Relaxed structures from a DFT study of interstitial Au in WO3 (P21/c)

They can include metastable forms and reference structures, such as a clean host or a free molecule. Learned potentials proposed many of the starting structures, and made any amorphous part.

A periodic cell (AuO120W40, charge +2, atomic moments summing to 0.9 μB), relaxed in r2SCAN with forces of up to 0.13 eV/Å left:
161
Lattice="5.0934 -10.3897 7.7434 -10.3788 -5.1948 -7.7494 5.4774 -10.3897 -7.7316" pbc="T T T"
W -3.66 -14.363 -13.816
O -3.698 -14.585 -11.661
O -1.042 -16.549 -11.554
O -6.333 -11.352 -11.551
W -3.77 -14.195 -9.952
W 1.533 -14.163 -9.958
O 0 -18.4 -9.922
O -2.587 -17.977 -9.905
O -5.286 -13.183 -9.924
O 0.001 -13.191 -9.913
O -2.607 -12.784 -9.918
O 0.48 -15.79 -9.454
W -1.181 -22.042 -9.4
O -2.221 -20.574 -9.413
W -1.065 -16.755 -9.415
O -4.827 -15.784 -9.439
O -2.22 -15.367 -9.427
W -6.331 -11.573 -9.397
W -1.115 -11.601 -9.402
O -4.808 -10.589 -9.444
O -2.225 -10.178 -9.429
O -7.474 -10.134 -9.402
O 1.479 -19.191 -7.787
O -3.79 -13.932 -7.788
O 1.501 -13.933 -7.789
O -3.805 -8.764 -7.786
O -1.147 -22.396 -7.685
O -1.095 -17.166 -7.703
O -6.379 -11.984 -7.689
O -1.148 -11.991 -7.692
O 4.131 -11.965 -7.661
O -6.391 -6.795 -7.675
W 1.44 -19.583 -6.072
O -2.67 -15.744 -6.065
O -0.076 -15.331 -6.062
W -3.848 -14.357 -6.088
W 1.42 -14.278 -6.074
W -3.865 -9.152 -6.076
W 1.432 -9.172 -6.066
O -7.992 -5.373 -6.057
O 2.598 -20.968 -6.039
O -0.097 -20.548 -6.031
O 2.579 -15.745 -6.031
O 5.196 -15.348 -6.033
O -2.7 -10.563 -6.044
O 2.584 -10.565 -6.021
O -5.377 -10.164 -6.033
O -0.102 -10.147 -6.036
O 5.184 -10.147 -6.033
O -5.395 -4.959 -6.046
O 2.969 -23.565 -5.56
O -2.279 -18.361 -5.618
O 2.979 -18.367 -5.562
O 0.41 -17.932 -5.581
W -1.102 -16.941 -5.577
O 2.973 -13.164 -5.556
O 0.361 -12.728 -5.581
O -7.6 -7.972 -5.565
O -2.321 -7.977 -5.564
O 0.358 -7.549 -5.553
O 0.359 -23.139 -5.548
W -1.174 -22.157 -5.514
W 4.02 -16.896 -5.53
O -2.325 -13.156 -5.526
O -4.906 -12.762 -5.512
O 5.653 -12.749 -5.548
W -6.442 -11.779 -5.524
W 4.132 -11.757 -5.514
W -1.205 -11.737 -5.525
O 2.957 -7.961 -5.55
O -4.919 -7.558 -5.548
W -6.457 -6.571 -5.531
W -1.174 -6.575 -5.526
O 1.405 -19.757 -3.916
Au -3.823 -17.254 -3.872
O -3.867 -14.731 -3.877
O 1.394 -14.555 -3.92
O 6.699 -14.586 -3.914
O -3.897 -9.416 -3.914
O 1.413 -9.366 -3.906
O -3.876 -4.177 -3.935
O 4.059 -21.76 -3.82
O -1.192 -16.556 -3.85
O 4.026 -16.545 -3.816
O -6.539 -11.374 -3.819
O 4.054 -11.35 -3.805
O -1.222 -11.333 -3.818
O -1.256 -6.179 -3.81
W 6.561 -19.426 -2.186
W 1.338 -19.349 -2.206
O -0.194 -18.377 -2.166
O 5.087 -18.38 -2.162
O 2.5 -17.963 -2.153
W -3.926 -14.155 -2.171
W 1.322 -14.17 -2.208
W 6.618 -14.161 -2.205
O -5.469 -13.199 -2.192
O -0.2 -13.168 -2.187
O 5.098 -13.177 -2.184
O 2.49 -12.767 -2.154
O -2.808 -12.749 -2.218
W -4.057 -9.128 -2.193
W 1.345 -8.952 -2.202
O -0.191 -7.99 -2.182
O -2.789 -2.378 -2.185
O 7.76 -17.989 -2.14
O -2.837 -17.854 -2.139
O -2.84 -7.599 -2.132
O 2.492 -7.546 -2.145
W 1.238 -3.978 -2.071
O -0.197 -2.826 -2.095
O 5.545 -20.998 -1.695
O 8.147 -20.56 -1.685
O -5.025 -15.796 -1.681
O 0.281 -15.777 -1.71
O 5.564 -15.79 -1.714
O 2.874 -15.356 -1.687
O -2.375 -15.318 -1.654
W -1.244 -11.556 -1.663
W 4.001 -11.57 -1.661
O -5.029 -10.647 -1.727
O 0.278 -10.574 -1.68
O -2.408 -10.162 -1.699
O 2.874 -10.158 -1.673
W -1.453 -6.502 -1.688
O 0.271 -5.453 -1.722
O -2.407 -4.969 -1.687
W -1.267 -16.763 -1.633
W 4.016 -16.749 -1.645
O 1.286 -13.962 -0.052
O 6.551 -13.984 -0.061
O -3.991 -13.948 -0.058
O 6.579 -19.16 -0.035
O -1.326 -11.979 0.041
O 1.28 -8.735 -0.041
O -1.357 -6.802 0.038
O 1.314 -3.58 -0.032
O 3.977 -17.148 0.067
O 3.962 -11.973 0.058
W 6.523 -14.359 1.649
O 2.388 -15.773 1.688
O 7.672 -15.752 1.709
O 4.99 -15.32 1.748
W 1.235 -14.38 1.654
O 2.37 -10.545 1.735
O -0.285 -10.146 1.692
O 5.005 -10.136 1.696
W 1.145 -9.04 1.678
O 2.404 -5.383 1.698
W 1.252 -3.988 1.697
O 2.789 -13.182 2.152
O 0.188 -12.745 2.169
O 5.509 -12.65 2.161
W -1.354 -11.784 2.206
W 3.764 -11.672 2.161
O 2.779 -7.981 2.17
O 0.16 -7.517 2.154
O 1.178 -9.372 3.826
O 6.512 -14.549 3.885
O 3.846 -11.372 3.906
W 3.811 -11.569 6.107

A periodic cell (AuO48W16, charge +2, atomic moments summing to 0.9 μB), relaxed in r2SCAN with forces of up to 0.26 eV/Å left:
65
Lattice="0 -10.3897 0 10.5708 0 0.0118 5.0934 -5.1948 7.7434" pbc="T T T"
O 3.931 -6.81 0.036
O 9.255 -6.764 0.085
O 9.179 -1.687 0.119
O 3.937 -1.596 0.063
O 2.404 -5.333 1.634
O 5.026 -4.976 1.625
O 7.69 -10.558 1.714
O 2.371 -10.537 1.688
O 5.006 -10.154 1.71
O 10.254 -10.182 1.67
W 1.149 -9.155 1.67
W 6.542 -9.169 1.682
O 10.302 -4.96 1.731
W 1.231 -3.951 1.664
W 6.493 -3.928 1.658
O 7.706 -5.308 1.755
W 3.887 -6.633 2.067
W 3.881 -11.691 2.223
O 2.754 -7.999 2.173
O 8.038 -7.946 2.205
O 5.432 -7.558 2.174
O 10.722 -7.564 2.192
W 9.168 -6.532 2.242
O 2.765 -2.764 2.25
O 5.417 -2.354 2.184
O 10.722 -2.348 2.243
W 9.179 -11.792 2.28
O 8.019 -2.766 2.321
O 11.746 -9.408 3.831
O 3.779 -6.096 3.815
O 3.841 -11.288 3.93
O 6.488 -9.368 3.854
O 6.376 -4.223 3.915
O 11.792 -4.187 3.879
O 9.155 -11.294 3.976
O 9.16 -6.16 3.958
Au 4.035 -4.067 4.18
O 4.88 -13.113 5.522
W 11.792 -9.002 5.538
O 4.853 -7.971 5.544
O 12.851 -7.561 5.524
O 10.145 -13.178 5.573
O 7.57 -12.739 5.554
O 12.845 -12.746 5.615
W 6.424 -8.934 5.553
O 10.168 -8.034 5.612
O 7.548 -7.523 5.576
W 11.681 -3.744 5.59
W 6.607 -3.838 5.673
O 7.977 -4.966 6.033
W 14.434 -11.554 6.129
W 9.121 -11.508 6.065
O 10.647 -10.569 6.11
O 5.35 -10.535 6.101
O 13.231 -10.156 6.07
O 7.949 -10.137 6.085
W 9.203 -6.5 6.091
O 10.615 -5.388 6.097
O 13.217 -5.016 6.089
W 14.401 -6.432 6.184
O 5.323 -5.408 6.185
O 11.662 -13.95 7.714
O 6.349 -13.912 7.684
O 6.355 -8.69 7.71
O 11.719 -8.705 7.707

A periodic cell (AuO120W40, charge +4, atomic moments summing to 0.8 μB), relaxed in r2SCAN with forces of up to 0.12 eV/Å left:
161
Lattice="5.0934 -10.3897 7.7434 -10.3788 -5.1948 -7.7494 5.4774 -10.3897 -7.7316" pbc="T T T"
W -3.572 -14.36 -13.805
O -3.702 -14.577 -11.635
O -1.003 -16.603 -11.54
O -6.285 -11.427 -11.532
O -2.61 -17.956 -9.867
W -3.758 -14.175 -9.929
W 1.55 -14.184 -9.933
O -5.308 -13.224 -9.864
O 0.005 -13.209 -9.865
O -2.61 -12.772 -9.911
O -0.07 -18.415 -9.848
W -1.059 -11.574 -9.484
W -1.018 -22.07 -9.39
O -2.196 -20.603 -9.43
W -1.06 -16.739 -9.374
O -4.805 -15.819 -9.395
O 0.491 -15.798 -9.412
O -2.214 -15.356 -9.429
W -6.356 -11.593 -9.378
O -4.825 -10.607 -9.402
O 0.454 -10.614 -9.406
O -7.504 -10.189 -9.441
O -2.216 -10.204 -9.417
O -3.761 -13.927 -7.751
O -3.779 -8.782 -7.781
O -1.119 -22.414 -7.679
O 1.446 -19.173 -7.743
O -1.117 -17.107 -7.656
O 1.552 -13.956 -7.742
O -6.452 -11.993 -7.671
O -1.149 -12.032 -7.67
O 4.171 -11.973 -7.682
O -6.37 -6.785 -7.679
O 0.014 -10.165 -6.18
O -5.385 -10.179 -6.061
W -3.899 -9.18 -6.075
W 1.43 -9.024 -6.13
O -0.105 -20.547 -6.006
W 1.287 -19.397 -6.012
O 2.611 -15.803 -6.045
O -2.693 -15.728 -5.974
O 5.198 -15.362 -5.995
O -0.047 -15.288 -5.971
W 1.616 -14.321 -6.026
W -3.983 -14.223 -6.035
O -2.729 -10.626 -6.007
O 2.65 -10.589 -5.979
O 5.263 -10.156 -6.028
O -7.927 -5.393 -6.026
O -5.355 -4.964 -6.023
O 2.555 -20.963 -5.943
W -1.191 -6.339 -5.883
W -1.142 -11.794 -5.807
O 0.468 -7.531 -5.759
O -2.149 -8.19 -5.651
O 0.454 -23.13 -5.564
O -2.217 -18.368 -5.614
O 3.008 -18.404 -5.583
O 0.375 -17.894 -5.564
W 4.175 -17.034 -5.556
W -1.203 -16.672 -5.552
O -4.93 -12.727 -5.583
O 5.701 -12.73 -5.607
O 3.075 -8.051 -5.56
O -7.543 -8.012 -5.593
O -4.839 -7.547 -5.569
O 3.035 -23.586 -5.5
W -1.109 -22.206 -5.499
W 3.952 -22.017 -5.521
O 3.049 -13.199 -5.537
O -2.268 -13.149 -5.475
O 0.381 -12.703 -5.502
W -6.622 -11.702 -5.534
W 4.071 -11.615 -5.534
W -6.427 -6.601 -5.52
O -1.221 -10.715 -3.989
O 1.387 -19.782 -3.894
O -3.888 -14.591 -3.915
O 1.432 -14.565 -3.904
O 6.73 -14.568 -3.885
O 1.474 -9.383 -3.912
O -3.929 -9.35 -3.882
Au -1.228 -8.643 -3.933
O -1.227 -6.651 -3.915
O -3.909 -4.161 -3.918
O 4.07 -21.733 -3.769
O 4.082 -16.615 -3.819
O -1.23 -16.528 -3.808
O -6.505 -11.366 -3.817
O 4.119 -11.381 -3.8
O -2.755 -12.766 -2.257
W 1.323 -19.386 -2.184
W 6.672 -19.39 -2.222
O -0.201 -18.39 -2.165
O 2.494 -18.006 -2.163
O 7.81 -17.984 -2.232
W -3.879 -14.212 -2.207
W 6.769 -14.249 -2.166
W 1.314 -14.147 -2.201
O -0.216 -13.161 -2.247
W 1.547 -9.133 -2.165
O -0.291 -8.227 -2.176
W 1.374 -3.794 -2.199
O -0.179 -2.836 -2.152
O -2.771 -2.418 -2.16
O 5.123 -18.419 -2.139
O -2.791 -17.966 -2.143
O 5.117 -13.269 -2.117
O -5.441 -13.218 -2.144
O 2.498 -12.78 -2.145
W -4.023 -8.991 -2.148
O -2.864 -7.596 -2.05
O 2.461 -7.587 -2.133
W 4.034 -16.766 -1.801
O 0.281 -5.481 -1.823
O -2.367 -5.035 -1.778
O 8.17 -20.606 -1.747
O -4.991 -15.788 -1.691
O 0.275 -15.776 -1.693
O 5.558 -15.822 -1.71
O -2.398 -15.375 -1.683
O 2.881 -15.398 -1.744
W 4.163 -11.754 -1.652
O 0.262 -10.669 -1.737
O -5.016 -10.627 -1.663
O -2.443 -10.196 -1.658
O 2.92 -10.238 -1.717
W -1.24 -6.432 -1.666
W -1.233 -16.788 -1.643
W -1.296 -11.589 -1.606
O 6.736 -19.166 -0.105
O 1.313 -8.837 -0.057
O 1.285 -3.635 -0.053
O 3.934 -17.167 0.022
O -3.89 -13.953 -0.037
O 1.293 -13.971 -0.042
O 6.627 -14.028 -0.001
O -1.351 -11.998 0.089
O 4.006 -12.048 0.067
O -1.246 -6.776 0.057
O 7.717 -15.824 1.739
W 6.784 -14.28 1.733
W 1.109 -14.18 1.701
O 2.419 -10.646 1.68
O -0.279 -10.174 1.707
O 5.011 -10.176 1.688
W 1.294 -9.25 1.662
W 1.145 -3.86 1.683
O 2.382 -15.803 1.779
O 5.015 -15.344 1.827
O 2.378 -5.389 1.776
O 0.174 -12.699 2.135
O 2.816 -13.239 2.182
O 5.514 -12.781 2.179
W 3.973 -11.842 2.213
O 2.787 -8.041 2.213
O 0.218 -7.588 2.165
O 6.557 -14.551 3.823
O 1.192 -9.439 3.806
O 3.912 -11.417 3.914
W 3.871 -11.6 6.08

A periodic cell (AuO48W16, charge +4, atomic moments summing to 0.9 μB), relaxed in r2SCAN with forces of up to 0.24 eV/Å left:
65
Lattice="0 -10.3897 0 10.5708 0 0.0118 5.0934 -5.1948 7.7434" pbc="T T T"
O 3.772 -6.666 0.041
O 1.767 -3.612 0.105
O 2.275 -10.898 1.274
O 4.998 -10.181 1.557
W 6.51 -9.24 1.604
O 10.362 -5.051 1.577
W 6.423 -3.933 1.644
O 10.285 -10.179 1.654
W 1.138 -9.055 1.659
O 7.674 -5.403 1.689
O 4.98 -5.018 1.722
O 10.759 -2.357 1.709
O 5.57 -7.565 1.826
W 1.289 -4.145 1.863
O 7.649 -10.619 2.032
O 2.406 -5.534 2.003
W 3.836 -11.803 2.141
O 10.779 -7.583 2.135
W 9.045 -6.545 2.144
O 5.459 -2.374 2.134
W 9.137 -11.795 2.179
O 2.907 -8.161 2.174
O 8.091 -8.044 2.181
W 4.007 -6.72 2.217
O 8.08 -2.855 2.161
O 2.836 -2.874 2.335
O 3.861 -11.282 3.819
O 11.876 -9.585 3.768
O 6.215 -9.201 3.8
O 9.193 -6.174 3.849
O 11.499 -3.971 3.775
O 9.405 -11.638 3.898
O 6.476 -4.302 3.867
O 4.207 -6.509 3.965
O 10.304 -8.083 5.449
O 7.601 -12.794 5.496
O 12.849 -12.745 5.53
W 11.833 -9.297 5.499
W 6.545 -9.112 5.497
O 12.957 -7.677 5.497
O 7.629 -7.585 5.542
O 4.95 -13.224 5.557
O 13.332 -4.928 5.593
W 6.64 -3.975 5.572
W 11.738 -3.767 5.574
O 8.016 -10.186 5.728
O 10.165 -13.283 5.861
W 3.979 -11.778 6.012
O 10.633 -10.675 6.025
O 5.378 -10.539 6.027
O 13.283 -10.237 6.015
W 9.35 -6.599 5.97
W 14.187 -6.446 6.014
O 10.758 -5.461 5.953
O 8.042 -5.05 5.995
W 9.092 -11.709 6.065
O 5.149 -7.868 6.244
O 5.398 -5.401 6.348
O 11.951 -14.227 7.623
Au 6.279 -6.84 7.562
O 6.46 -13.907 7.696
O 14.382 -12.059 7.737
O 11.648 -8.838 7.671
O 9.212 -6.929 7.685
O 13.935 -6.542 7.743

A periodic cell (AuO48W16, charge +2, atomic moments summing to 1 μB), relaxed in r2SCAN with forces of up to 0.22 eV/Å left:
65
Lattice="0 -10.3897 0 10.5708 0 0.0118 5.0934 -5.1948 7.7434" pbc="T T T"
O 9.172 -6.771 0.042
O 3.946 -1.562 0.043
O 9.101 -1.487 0.033
O 3.891 -6.745 0.09
O 4.961 -10.108 1.64
O 10.261 -10.14 1.634
W 6.382 -9.035 1.615
W 1.12 -9.046 1.676
O 10.284 -4.957 1.69
O 4.946 -4.927 1.708
W 6.387 -3.849 1.681
O 2.362 -10.57 1.77
O 2.376 -5.464 1.78
O 7.644 -5.357 1.768
W 1.235 -4.035 1.764
O 7.611 -10.551 1.894
W 9.288 -1.488 1.926
O 10.855 -2.336 1.964
O 5.507 -7.455 2.052
O 10.724 -7.521 2.102
O 8.12 -2.826 2.108
O 5.478 -2.29 2.11
W 3.767 -11.7 2.182
O 2.825 -8.019 2.213
O 8.034 -8.008 2.192
W 3.856 -6.563 2.204
W 9.03 -6.506 2.183
O 2.819 -2.842 2.192
O 9.398 -11.505 3.837
O 11.717 -9.353 3.834
O 6.463 -4.14 3.83
O 11.703 -4.144 3.79
O 3.889 -11.379 3.906
Au 7.805 -10.364 3.87
O 6.211 -9.223 3.902
O 3.907 -6.196 3.95
O 9.143 -6.202 3.91
O 7.574 -12.722 5.546
O 12.783 -12.711 5.528
O 12.789 -7.498 5.546
W 11.752 -3.778 5.536
O 4.884 -13.209 5.638
W 11.841 -9.03 5.558
O 10.128 -8.052 5.631
O 7.487 -7.514 5.634
W 6.578 -3.834 5.556
O 10.101 -13.274 5.686
O 7.997 -10.178 5.846
W 6.319 -8.852 5.813
O 4.752 -8.004 5.777
O 13.246 -10.159 5.969
W 14.373 -6.305 5.977
O 10.662 -5.414 6.03
O 7.965 -4.983 5.971
O 13.233 -4.877 5.96
W 9.226 -11.695 6.126
W 14.488 -11.684 6.064
O 5.347 -10.59 6.105
O 10.647 -10.623 6.102
W 9.221 -6.493 6.058
O 5.324 -5.383 6.053
O 11.715 -13.987 7.65
O 6.437 -13.958 7.698
O 6.505 -8.855 7.707
O 11.663 -8.778 7.697

A periodic cell (AuO48W16, charge +2, atomic moments summing to 0.9 μB), relaxed in r2SCAN with forces of up to 0.25 eV/Å left:
65
Lattice="0 -10.3897 0 10.5708 0 0.0118 5.0934 -5.1948 7.7434" pbc="T T T"
O 3.982 -1.183 0.027
O 9.307 -6.68 0.107
O 9.272 -1.641 0.076
O 2.438 -5.422 1.577
O 4.981 -4.993 1.587
O 7.675 -10.647 1.723
O 10.236 -10.176 1.733
W 6.717 -9.132 1.711
W 11.632 -9.046 1.75
W 1.381 -3.97 1.661
W 6.375 -3.85 1.673
O 7.655 -5.371 1.804
O 2.341 -10.554 1.933
O 4.989 -10.059 1.878
O 10.326 -4.944 1.874
O 2.849 -2.783 1.99
O 5.448 -2.316 2.037
O 8.134 -8.003 2.07
W 9.228 -11.864 2.217
W 3.823 -11.601 2.222
O 2.774 -7.997 2.222
O 5.494 -7.545 2.162
O 10.727 -7.522 2.172
W 3.944 -6.619 2.222
W 9.129 -6.355 2.17
O 8.074 -2.846 2.227
O 10.781 -2.38 2.202
O 6.358 -4.191 3.787
O 12.005 -4.14 3.794
O 11.658 -9.36 3.898
O 6.636 -9.335 3.858
O 9.088 -6.28 3.95
O 3.885 -6.154 3.906
O 3.898 -11.515 3.964
O 9.166 -11.4 3.953
O 10.224 -13.261 5.47
O 7.501 -12.754 5.488
O 4.886 -8.041 5.524
W 6.492 -3.851 5.503
W 11.796 -3.779 5.504
W 11.906 -9.094 5.612
W 6.44 -8.966 5.566
O 12.857 -7.573 5.559
O 4.856 -13.285 5.707
O 12.872 -12.735 5.683
O 7.57 -7.547 5.711
O 10.154 -8.093 5.806
O 10.725 -5.469 5.827
W 9.273 -6.542 5.943
O 8.028 -4.888 5.916
W 9.13 -11.583 5.982
O 5.41 -10.635 5.988
O 13.318 -10.194 5.971
W 14.531 -11.703 6.104
O 10.655 -10.65 6.116
O 7.996 -10.203 6.129
W 14.431 -6.398 6.112
O 5.402 -5.459 6.056
O 13.295 -4.996 6.083
Au 9.015 -14.533 7.728
O 11.677 -14.073 7.705
O 6.386 -14.018 7.742
O 9.052 -12.341 7.667
O 6.306 -8.822 7.691
O 11.767 -8.805 7.702

A periodic cell (AuO48W16, charge +4, net moment 1 μB), relaxed in HSE06 with forces of up to 0.12 eV/Å left:
65
Lattice="0 -10.3897 0 10.5708 0 0.0118 5.0934 -5.1948 7.7434" pbc="T T T"
O 1.368 -8.773 0.025
O 3.925 -6.821 0.046
O 9.158 -6.733 0.064
O 3.961 -1.413 0.085
O 7.622 -10.561 1.64
W 6.66 -9.041 1.574
O 2.278 -5.38 1.595
O 10.263 -10.129 1.704
W 1.275 -9.177 1.708
O 4.995 -4.934 1.682
O 10.244 -4.919 1.723
W 6.635 -3.914 1.674
W 11.66 -3.815 1.694
O 2.354 -10.591 1.767
O 4.897 -9.944 1.829
O 7.683 -5.348 1.767
O 8.05 -7.984 2.134
O 5.479 -7.46 2.144
O 10.755 -7.511 2.145
W 3.785 -6.228 2.107
O 2.772 -2.852 2.107
O 8.071 -2.72 2.113
O 5.449 -2.329 2.088
W 9.158 -11.632 2.178
W 9.267 -6.536 2.208
O 10.732 -2.311 2.151
W 3.895 -1.456 2.151
O 2.902 -8.046 2.426
Au 4.471 -8.894 3.471
O 11.771 -4.204 3.742
O 11.642 -9.338 3.848
O 3.766 -5.983 3.819
O 6.422 -4.081 3.813
O 3.868 -11.395 3.857
O 9.113 -11.356 3.875
O 6.322 -9.429 3.902
O 9.144 -6.226 3.904
O 4.737 -7.995 5.279
O 12.892 -12.844 5.5
W 11.637 -8.943 5.549
W 11.832 -3.87 5.455
W 6.396 -3.745 5.52
O 10.229 -13.204 5.574
O 7.586 -12.77 5.576
O 7.535 -7.592 5.646
O 12.806 -7.592 5.566
O 4.9 -13.131 5.651
O 10.112 -7.956 5.671
W 6.586 -9.078 5.753
O 13.098 -10.253 5.973
O 7.891 -10.212 5.974
W 14.418 -6.426 6.033
O 5.287 -5.36 5.987
O 10.584 -5.326 5.998
O 13.174 -5.05 6.004
O 7.882 -5.004 5.97
W 9.211 -11.782 6.071
W 14.339 -11.556 6.109
O 10.503 -10.559 6.059
O 5.217 -10.49 6.103
W 9.101 -6.318 6.091
O 11.708 -13.936 7.638
O 11.7 -8.812 7.714
O 6.257 -8.703 7.668
O 14.393 -6.8 7.725

A periodic cell (AuO48W16, charge +3), relaxed in HSE06 with forces of up to 0.17 eV/Å left:
65
Lattice="0 -10.3897 0 10.5708 0 0.0118 5.0934 -5.1948 7.7434" pbc="T T T"
O 9.162 -6.711 0.03
O 3.943 -1.496 0.032
O 9.136 -1.456 0.033
O 3.913 -6.707 0.102
W 6.403 -9.06 1.587
O 10.302 -10.188 1.665
O 5.008 -10.136 1.668
W 1.121 -9.044 1.678
O 10.331 -4.992 1.725
W 1.275 -4.078 1.714
W 6.381 -3.851 1.683
O 2.402 -10.529 1.827
O 2.416 -5.44 1.776
O 7.681 -5.317 1.824
O 4.978 -4.967 1.756
O 7.657 -10.524 1.915
O 10.693 -7.553 2.048
O 10.818 -2.386 1.996
W 9.315 -1.498 1.962
O 8.003 -7.984 2.14
O 5.485 -7.5 2.056
O 2.782 -2.82 2.14
O 8.107 -2.782 2.07
O 5.452 -2.315 2.059
W 3.759 -11.704 2.182
O 2.805 -7.976 2.192
W 3.9 -6.586 2.247
W 9.022 -6.506 2.184
O 9.368 -11.519 3.831
O 11.702 -9.289 3.843
O 6.464 -4.065 3.837
O 11.708 -4.101 3.777
O 3.904 -11.442 3.897
Au 7.805 -10.364 3.87
O 6.241 -9.207 3.908
O 9.142 -6.278 3.904
O 3.903 -6.239 3.964
W 11.707 -3.754 5.494
O 12.803 -12.754 5.55
O 7.605 -12.745 5.596
W 11.85 -9.026 5.558
O 12.825 -7.52 5.598
W 6.587 -3.834 5.556
O 4.915 -13.178 5.693
O 10.123 -13.229 5.681
O 4.788 -7.955 5.745
O 10.155 -8.026 5.682
O 7.5 -7.559 5.673
O 7.952 -10.206 5.825
W 6.291 -8.844 5.777
O 13.207 -10.2 5.912
O 7.926 -5.024 5.917
W 14.333 -6.261 6.026
O 10.629 -5.373 5.982
O 5.277 -5.348 6.019
O 13.192 -4.901 5.964
W 14.487 -11.686 6.062
O 10.6 -10.594 6.074
O 5.307 -10.543 6.072
W 9.226 -6.49 6.056
W 9.205 -11.67 6.152
O 11.693 -14.025 7.637
O 6.448 -14.017 7.71
O 6.47 -8.887 7.707
O 11.666 -8.844 7.708

A periodic cell (AuO48W16, charge +2, net moment 1 μB), relaxed in HSE06 with forces of up to 0.18 eV/Å left:
65
Lattice="0 -10.3897 0 10.5708 0 0.0118 5.0934 -5.1948 7.7434" pbc="T T T"
Au 1.365 -6.261 0.031
O 1.326 -8.44 0.082
O 9.276 -6.648 0.057
O 4.07 -1.505 0.053
O 9.182 -1.523 0.055
W 6.519 -3.998 1.648
O 2.407 -10.541 1.653
O 10.33 -10.155 1.664
W 6.414 -9.083 1.659
O 7.682 -5.361 1.721
O 5.006 -4.961 1.721
O 7.672 -10.541 1.846
O 5.002 -10.177 1.807
W 1.25 -9.19 1.76
O 2.377 -5.477 1.848
W 11.676 -3.86 1.826
O 10.763 -2.337 1.919
O 8.043 -8.006 2.041
O 5.487 -7.526 2
O 10.258 -4.95 1.973
O 2.775 -2.811 1.999
W 9.045 -11.686 2.15
W 3.931 -11.82 2.185
O 2.855 -8.001 2.236
W 3.881 -6.542 2.245
O 8.061 -2.782 2.158
O 5.46 -2.377 2.18
O 10.697 -7.537 2.257
W 9.145 -6.615 2.259
O 11.776 -9.325 3.806
O 6.473 -9.208 3.806
O 6.479 -4.182 3.845
O 11.862 -4.053 3.816
O 3.753 -11.5 3.888
O 9.3 -11.475 3.855
O 4.026 -6.254 3.954
O 8.946 -6.304 3.963
W 6.562 -9.179 5.532
W 11.723 -8.915 5.536
W 6.434 -3.758 5.523
O 4.911 -13.203 5.61
O 10.258 -13.226 5.635
O 7.631 -12.807 5.552
O 10.203 -7.976 5.591
O 12.908 -7.582 5.574
W 11.826 -4.031 5.585
O 12.86 -12.82 5.74
O 8.008 -10.259 5.78
O 4.966 -8.049 5.769
O 7.57 -7.648 5.799
O 10.588 -5.406 5.848
O 5.367 -10.688 5.87
O 13.26 -5.059 5.908
W 9.317 -11.728 6.008
O 10.68 -10.574 5.991
O 13.244 -10.173 5.991
W 14.245 -11.642 6.058
W 4.008 -6.537 6.078
W 9.001 -6.414 6.087
O 5.363 -5.364 6.127
O 7.904 -5.002 6.127
O 11.643 -14.172 7.667
O 9.079 -11.908 7.737
O 6.4 -9.275 7.742
O 11.678 -8.808 7.685

A periodic cell (AuO48W16, charge +1), relaxed in HSE06 with forces of up to 0.17 eV/Å left:
65
Lattice="0 -10.3897 0 10.5708 0 0.0118 5.0934 -5.1948 7.7434" pbc="T T T"
O 3.95 -6.782 0.018
O 3.928 -1.623 0.038
O 9.212 -6.77 0.058
O 9.236 -1.579 0.075
O 5.046 -10.213 1.708
W 6.587 -9.203 1.69
W 11.673 -9.079 1.724
O 2.453 -5.359 1.712
O 5.025 -5.02 1.7
O 10.327 -5.031 1.722
W 1.256 -4.028 1.653
W 6.415 -3.882 1.67
O 7.731 -10.571 1.777
O 2.415 -10.527 1.801
O 10.302 -10.226 1.757
O 7.696 -5.323 1.774
O 5.427 -7.608 2.144
O 10.668 -7.589 2.142
O 5.408 -2.383 2.107
W 9.219 -11.845 2.221
W 3.791 -11.727 2.217
O 8.019 -7.962 2.186
O 2.721 -7.939 2.176
W 3.934 -6.6 2.233
W 9.072 -6.484 2.209
O 2.735 -2.78 2.182
O 8.027 -2.79 2.172
O 10.729 -2.427 2.157
O 6.448 -9.381 3.838
O 11.745 -9.363 3.849
O 6.423 -4.181 3.821
O 11.776 -4.203 3.827
O 9.171 -11.458 3.933
O 3.881 -11.426 3.923
O 3.892 -6.218 3.927
O 9.135 -6.206 3.921
W 6.406 -8.99 5.538
W 6.442 -3.838 5.522
W 11.741 -3.813 5.523
O 4.909 -13.205 5.623
O 10.229 -13.201 5.603
O 7.584 -12.841 5.565
O 12.9 -12.84 5.574
W 11.788 -9.038 5.557
O 4.891 -8.006 5.61
O 10.198 -8.014 5.623
O 7.587 -7.641 5.575
O 12.887 -7.632 5.593
W 9.102 -11.571 6.033
O 5.303 -10.586 6.045
O 10.584 -10.572 6.029
O 13.187 -10.266 5.999
O 7.903 -10.247 6.001
O 5.313 -5.397 6.044
O 10.604 -5.41 6.017
O 7.901 -5.074 5.985
O 13.202 -5.064 6.024
W 14.428 -11.649 6.096
W 9.162 -6.502 6.067
W 14.398 -6.404 6.112
Au 8.952 -14.328 7.729
O 11.754 -14.05 7.719
O 6.33 -14.02 7.727
O 6.399 -8.835 7.695
O 11.668 -8.814 7.701
